CsKI₂O₆ in Pm / HSE06 / photon energy at which the absorption coefficient reaches 10 μm⁻¹: 4.814 eV / spectral reflectance at 589 nm: 8.221 % / n at 589 nm: 1.804 / k at 589 nm: 0.000 / n at 193 nm: 1.960 / k at 193 nm: 0.635
LaAlS₃ in R-3c, +3% [1-100] uniaxial strain / HSE06 (remark: doubtful: the cells may differ in a second way, such as a distortion that only some of them made, so their differences needn't come from the stated change) / calculated band gap: 2.2 eV
LiSb₃O₄Br₂ in Amm2 / r2SCAN+D4+SOC / average volume per atom: 17 Å³ per atom
CsNaMgPb in Ama2 / PBEsol / average volume per atom: 40 Å³ per atom
Cd₃MgS₃Te in P3m1, external pressure of 4 GPa / HSE06 / calculated Eg^dir: 1.134 eV
FeMoB₂ in Amm2 / PBEsol / density of electronic states g(E) within roughly 0.2 eV on either side of the Fermi level: 0.560 states/eV per atom / mean Fermi velocity ⟨vF⟩: 3.319 10⁵ m/s / spin polarization near the Fermi level: -20.62 % / maximum spin magnetic moment on a single atom: 1.612 μ_B
ZrSnPtS6 in P3m1 / PET-MAD-S 1.6+D3(BJ) (machine-learned potential) / enthalpy of formation: -1.0 eV atom⁻¹
NbV5 in Cmmm, -1.5% biaxial strain in the (001) plane / PBEsol / average volume per atom: 14 Å³ per atom
CeMg2Si2-type BaPd₂As₂, external pressure of 3 GPa / r2SCAN / density of electronic states g(E) within roughly 0.2 eV on either side of the Fermi level: 0.342 states/eV per atom / ΔH relative to I4/mmm: -10.13 meV/atom
SrTaNiAs2 in I-4m2 / PBEsol+DMFT / largest persistent d-electron local moment in the paramagnet: 0.081 μ_B / maximum equal-time d-shell moment: 0.991 μ_B / quasiparticle mass enhancement: 1.103
B2PAs in R3m, -1.2% biaxial strain in the (10-10) plane / DD-PBE0 / calculated band gap: 1.5 eV
beryllium selenide (BeSe) in P6₃/mmc, external pressure of 8 GPa / GLLB-SC / hole effective mass (harmonic mean over directions): 0.404 m0
α-mercurous molybdate in C2/c / GW (G0W0@HSE06) / calculated band gap: 3.2 eV
N in P-1, at 3 GPa / HSE06+D3(BJ) / calculated Eg^dir: 8.763 eV; vs experiment: N2 (Pa-3): optical gap 8.5 eV (film, 6 K, VUV absorption)
Ca₂MnI₆ in P-31m, external pressure of 0.5 GPa / r2SCAN+rVV10 / average volume per atom: 37 Å³ per atom
Pb₄Mg₂Se₅Te in P-3m1, (11-20) in-plane biaxial strain of +1.2% / r2SCAN / average volume per atom: 28 Å³ per atom
MoPt₃NiSi₇ in Pmm2 / MS2 / density of electronic states g(E) within roughly 0.4 eV on either side of the Fermi level: 0.487 states/eV per atom
K2CdTiO4 in I-4, +1.12% shear strain between [001] and [110] / PBEsol+DMFT / largest persistent d-electron local moment in the paramagnet: 0.026 μ_B / maximum equal-time d-shell moment: 1.221 μ_B
Cd₅S₂SeTe₂ in R-3m / r2SCAN / D_calc: 6.657 g/cm3 / mean NN distance: 2.850 Å / a: 4.063 Å / lattice parameter c: 50.28 Å / average of the 6 shortest interatomic distances from the Cd site: 2.886 Å
Cd₂Hg₂STe₃ in P3m1, (0001) in-plane biaxial strain of -1% / HSE06 / average volume per atom: 32 Å³ per atom
CoCuO4 in I41md / AM05 / net magnetic moment μ: 0.3 Bohr magnetons per atom
Ga3Se2S in Immm / PET-MAD-S 1.6 (machine-learned potential) / average volume per atom: 19 Å³ per atom
Y4AuZn in P4/mmm / vdW-DF-C09 / average volume per atom: 25 Å³ per atom
Y2ScNi9 in R-3m, at 4.5 GPa / PBEsol / density of electronic states g(E) within roughly 0.4 eV on either side of the Fermi level: 0.972 states/eV per atom / spin polarization near the Fermi level: -1.81 % / maximum spin magnetic moment on a single atom: 0.028 μ_B
Y4PdAu2Zn in R-3m / HSE06 / enthalpy of formation: -0.8 eV atom⁻¹
SrPdFeSb2 in F222 / r2SCAN / density of electronic states g(E) within roughly 0.4 eV on either side of the Fermi level: 0.447 states/eV per atom / maximum spin magnetic moment on a single atom: 2.753 μ_B
C6H18Si2S in C2/c / r2SCAN+D3(BJ) / average volume per atom: 10 Å³ per atom; vs experiment: volume 10.43 Å³/atom (100 K, diffraction)
NbSn₂PtS₈ in P2/m / rev-vdW-DF2 / average volume per atom: 22 Å³ per atom
cubic zirconia in Fm-3m / PBEsol / enthalpy of formation: -3.5 eV atom⁻¹; vs experiment: ZrO2 (P21/c): formation enthalpy -1101 kJ/mol (at 298.15 K)
MgCdRh₈Zn₄Si₂ in I4/mmm / HSE06 / enthalpy of formation: -0.7 eV atom⁻¹
barium orthosilicate (Ba₂SiO₄) in P2₁/m, (100) in-plane biaxial strain of -3.6% / PBEsol+D3(BJ) (remark: doubtful) / hole effective mass (harmonic mean over directions): 7.274 m0
Au₃Hg₄ in I4/mmm / r2SCAN / enthalpy of formation: 0.1 eV atom⁻¹